Crystal & Space group & Case & Method & Remark & Result & experiment \\
\hline
Mo2Se3Te & P3m1, trigonal & -3% biaxial strain in the (0001) plane & PBE+D3(BJ) & - & elastic strain energy 26.05 meV atom⁻¹; average in-plane normal stress (+ tensile, − compressive) -6.910 GPa & - \\
IrAgO3 & Fd-3m & - & MACE-MPA-0 (machine-learned potential) & - & B_0 115 GPa & - \\
hcp Cu & - & - & MACE-MPA-0 (machine-learned potential) & without LO-TO splitting & highest optical phonon frequency at Γ 236 cm^-1 & - \\
Mn2AuZn intermetallic & P4/mmm, tetragonal & -2.25% uniaxial strain along [001] & DFT-PBE & - & cell parameter a 3.263 Å; unit cell dimension c 5.681 Å; theoretical density 10.22 g/cm³; average nearest-neighbor distance ⟨d_NN⟩ 2.693 Å; shortest Mn–X distance (X in the first shell) 2.677 Å; maximum first-shell Mn–neighbour separation r_max 3.263 Å & - \\
SrHfO3 (strontium hafnium oxide) & Imma, orthorhombic & +3% biaxial strain in the (001) plane & HSE06@PBE & - & calculated bandgap energy 5.59 eV & unstrained SrHfO3 (cubic perovskite, Pm-3m): band gap 6.1 eV \\
In3GaP4 (indium gallium phosphide) & Cm, monoclinic & - & PET-OMAD-S (machine-learned potential) & - & atomic volume 24.0 A^3/atom & - \\
InLiH2F2 & R3m, rhombohedral & at 8 GPa & DFT-PBEsol & - & calculated smallest direct gap 2.747 eV & - \\
BeLa2Sb2S & P-6m2, hexagonal & on the lattice of BeLa2Sb2Se & DFT (r2SCAN) & - & average nearest-neighbor distance ⟨d_NN⟩ 2.737 Å; avg. NN distance at the S site (6 neighbors) 3.300 Å & - \\
Sn3SiO8 & Pmmm, orthorhombic & Pmmm order with 0% unlike pairs & MACE-MPA-0+D3(BJ) (machine-learned potential) & - & E − E(Immm ordering) 58.53 meV atom⁻¹ & - \\
Hf6VSiC4 & P-6m2, hexagonal & - & PET-OMat-S (machine-learned potential) & - & B_0 160 GPa & - \\
Y5Al3N8 (yttrium aluminum nitride) & C2/m, monoclinic & - & DFT (r2SCAN) & - & atomic volume 12.8 A^3/atom & - \\
MgAgZn2 intermetallic & Fm-3m, cubic & - & DFT-PBEsol & - & atomic volume 15.7 A^3/atom & - \\
CuO (copper oxide) & P4_2/mmc, tetragonal & +1.5% biaxial strain in the (001) plane, other dimensions held & DFT (LDA) & - & average nearest-neighbor distance ⟨d_NN⟩ 1.925 Å; shortest Cu–X distance (X in the first shell) 1.925 Å; maximum first-shell Cu–neighbour separation r_max 1.925 Å & - \\
ScGa3Al2As6 (scandium gallium aluminum arsenide) & P3m1, trigonal & - & DFT (r2SCAN) & - & directionally averaged hole effective mass (harmonic mean) 0.297 m_e & - \\
TiSnGe2O8 & Cmmm, orthorhombic & on the lattice of HfSnGe2O8 & DFT-PBEsol & without LO-TO splitting & highest optical phonon frequency at Γ 730 cm^-1 & - \\
β-MnO2 & P4_2/mnm, tetragonal & -1% biaxial strain in the (001) plane & LDA+U & - & calculated smallest direct gap 0.399 eV & unstrained MnO2 (P42/mnm): band gap 0.26 eV (powder) \\
TiTaRuCu intermetallic & F-43m, cubic & at 2 GPa & optB86b-vdW & - & DOS within ~0.2 eV of E_F 0.783 states/eV per atom; average Fermi velocity 2.685 10⁵ m/s & - \\
Ti2TaVS8 (titanium tantalum vanadium sulfide) & Cmm2, orthorhombic & - & DFT-PBEsol & - & magnetization M 0.09 Bohr magnetons per atom & - \\
Nd2Fe3MnSi4 (neodymium iron manganese silicide) & P-4m2, tetragonal & - & DFT-PBE & - & formation energy per atom -0.60 eV/atom & - \\
CdF2 (cadmium fluoride) & P4_2/mnm, tetragonal & +2.4% biaxial strain in the (001) plane, other dimensions held & DFT-PBE & doubtful & directionally averaged hole effective mass (harmonic mean) 1.614 m_e & - \\
Mg3ZnO4 (magnesium zinc oxide) & Cmmm, orthorhombic & -2.4% uniaxial strain along [010] & DFT-PBE & doubtful & directionally averaged hole effective mass (harmonic mean) 1.311 m_e & - \\
Mg3P2 & P-3m1 & - & DFT (r2SCAN) & - & calculated bandgap energy 1.63 eV & Mg3P2 (Ia-3): band gap 1.6 eV (approximate value) \\
GeSn3S5Se3 & Pm, monoclinic & - & PBE+D3(BJ) & - & directionally averaged hole effective mass (harmonic mean) 0.647 m_e & - \\
LaGaO3 (lanthanum gallium oxide) & Imma, orthorhombic & +1.5% uniaxial strain along [001], other dimensions held & DFT-PBE & doubtful & directionally averaged hole effective mass (harmonic mean) 1.587 m_e & - \\
Ge2BiSbTeSe4 & Cm, monoclinic & -1.2% biaxial strain in the (100) plane & HSE06@PBE & - & calculated bandgap energy 0.31 eV & - \\
Sb2SeTe2 & - & free-standing 2D crystal, +4.8% biaxial strain in its plane & DFT (r2SCAN) & - & E_vac − E_VBM 5.43 eV & - \\
Zr2Ti3N5 & I4/mmm & -1.5% biaxial strain in the (001) plane & DFT-PBEsol & - & atomic volume 10.2 A^3/atom & - \\
PbZn3Se2Te2 & Cm, monoclinic & -1.2% biaxial strain in the (010) plane & DFT-PBEsol & - & cell parameter a 15.30 Å; unit-cell edge length b 4.214 Å; unit cell dimension c 7.146 Å; theoretical density 6.215 g/cm³; average nearest-neighbor distance ⟨d_NN⟩ 2.546 Å; shortest Se–X distance (X in the first shell) 2.419 Å & - \\
NaSrP (sodium strontium phosphide) & P-62m, hexagonal & +0.5% biaxial strain in the (0001) plane & DFT-PBE & - & cell parameter a 7.738 Å; unit cell dimension c 4.487 Å; theoretical density 3.032 g/cm³; average nearest-neighbor distance ⟨d_NN⟩ 3.031 Å; shortest Na–X distance (X in the first shell) 2.922 Å; maximum first-shell Na–neighbour separation r_max 3.576 Å & - \\
Mo3IrO8 (molybdenum iridium oxide) & R-3, rhombohedral & -2.4% biaxial strain in the (0001) plane, other dimensions held & hybrid DFT (HSE06) & - & magnetization M 0.42 Bohr magnetons per atom & - \\
Ag2PbGeTe4 & Ama2, orthorhombic & -2.4% biaxial strain in the (001) plane & HSE06@PBE & - & calculated smallest direct gap 0.944 eV & - \\
Zr2TaTiSe8 (zirconium tantalum titanium selenide) & - & free-standing 2D crystal & DFT-PBEsol & doubtful & DOS within ~0.2 eV of E_F 0.355 states/eV per atom & - \\